Simulation summary

| Crystal | Space group | Case | Functional | Result | measured |
|---|---|---|---|---|---|
| emplectite CuBiS₂ | - | (001) biaxial strain, ε = +1.2% | DFT-PBE | V/N 22.7 Å3/atom | unstrained CuBiS2 (Pnma): volume = 21.85 Å³/atom (diffraction) |
| CdHg₅Te₆ | C2, no. 5 | (001) biaxial strain, ε = +1% | DFT-PBE | d_max from Cd to its first coordination shell 3.000 angstrom; lattice strain Δd/d0 of the (001) planes -0.439 % | - |
| ScInGaN3 | Imm2 | +2.4% biaxial strain in the (001) plane | B3LYP | calculated smallest direct gap 2.965 eV | - |
| ordered CdS₀.₅Te₀.₅ | R3m, no. 160 | - | DFT-PBE | isotropic shear modulus μ (Hill approximation) 14.23 GPa; isotropic Young's modulus in the Voigt–Reuss–Hill (VRH) scheme 38.34 GPa; elastic modulus C11 64.77 GPa; elastic modulus C12 31.05 GPa; elastic modulus C13 28.47 GPa; elastic modulus C33 72.25 GPa | - |